barium calcium telluride Ba3CaTe4 [Cmmm], +2% biaxial strain in the (001) plane
functional: PET-MAD-S 1.6+D3(BJ) (machine-learned potential)
volume: 41.1 Å³ per atom

Ir2PdZn3 [P4/mmm]
functional: r²SCAN
volume: 13.6 Å³ per atom

intermetallic Ti2NbCo6Ga3 [Immm]
functional: PBEsol
volume: 12.2 Å³ per atom

Mg2AgGaTe4 [I-42m], +4.5% uniaxial strain along [001]
functional: r²SCAN
volume: 32.6 Å³ per atom

molybdenum tantalum niobium carbide MoTa4NbC6 [P3m1]
functional: PET-MAD-S 1.6 (machine-learned potential)
volume: 11.0 Å³ per atom

intermetallic LaAg4In [F-43m]
functional: PBEsol
volume: 20.4 Å³ per atom

Y3LaSb2Se2 [Pm]
functional: r²SCAN
volume: 28.1 Å³ per atom

LiSr4B3N6 [Im-3m]
functional: SevenNet-l3i5 (machine-learned potential)
volume: 15.0 Å³ per atom
experiment: volume 14.80 Å³/atom (diffraction)

hexagonal GaInO3, -0.75% uniaxial strain along [11-20]
functional: r2SCAN+D4
volume: 11.4 Å³ per atom
experiment: unstrained GaInO3 (P63/mmc): volume 11.42 Å³/atom (diffraction)

intermetallic BaAg2GaSn [Imm2]
functional: r²SCAN
volume: 25.1 Å³ per atom

Cu [R-3m]
functional: LDA
volume: 11.0 Å³ per atom
experiment: Cu (Fm-3m): volume 11.83 Å³/atom (diffraction)

Ni5Li [P4/mmm]
functional: HSEsol
volume: 10.7 Å³ per atom

AlInPAs [Pmm2], -1.5% uniaxial strain along [001]
functional: HSE06
volume: 24.1 Å³ per atom

infinite-layer CuCaO2, -1.6% biaxial strain in the (110) plane
functional: MS-PBEl
volume: 11.8 Å³ per atom

vanadium ruthenium silicide VRu2Si [Fm-3m], at 10 GPa
functional: vdW-DF-cx
remark: not the ground state
volume: 12.4 Å³ per atom

cesium potassium palladium germanide CsKPdGe2 [P-6m2], +1% biaxial strain in the (10-10) plane
functional: r²SCAN
volume: 43.0 Å³ per atom

niobium selenide Nb2Se [P4/nmm]
functional: rev-vdW-DF2
volume: 19.1 Å³ per atom
experiment: Nb2Se (C2/m): volume 18.51 Å³/atom (diffraction)

Rb3CsAs4H4 [P1]
functional: HSE06
volume: 27.9 Å³ per atom

Bi2STeF2 [P3m1]
functional: HSE06+D3
volume: 24.1 Å³ per atom

YLaSb2B2N2 [P4mm]
functional: PET-OMat-S (machine-learned potential)
volume: 19.1 Å³ per atom

Zr3Si4C7 [R3m]
functional: HSE06
volume: 12.8 Å³ per atom

wurtzite CdO
functional: MACE-MPA-0 (machine-learned potential)
volume: 17.0 Å³ per atom
experiment: CdO (Fm-3m): volume 12.94 Å³/atom (diffraction)

Mg3Sc4Ru [P4/mmm]
functional: r²SCAN
volume: 21.8 Å³ per atom

ZnSrAsI [R-3m]
functional: PET-OMat-S+D3(BJ) (machine-learned potential)
volume: 29.2 Å³ per atom

bismuth tantalum niobium oxide Bi2TaNbO8 [P2]
functional: HSE06
volume: 13.2 Å³ per atom

yttrium molybdenum silicide YMoSi [P4/nmm]
functional: r2SCAN+rVV10
volume: 19.3 Å³ per atom

niobium tungsten boride Nb3WB4 [Cm]
functional: MS-PBEl
volume: 11.1 Å³ per atom

calcium aluminum selenide Ca2Al2Se5 [P-3m1]
functional: MACE-MPA-0+D3(BJ) (machine-learned potential)
volume: 25.7 Å³ per atom

Sn3Si4Ge2C3 [Cm]
functional: LDA
volume: 17.7 Å³ per atom

intermetallic WNbMo3 [R3m]
functional: vdW-DF-cx
volume: 15.9 Å³ per atom

intermetallic AgAu2Cu5 [Cmmm]
functional: PET-MAD-S 1.6 (machine-learned potential)
volume: 13.8 Å³ per atom

Pt2Cl5F3 [Cm]
functional: PBE0
volume: 19.8 Å³ per atom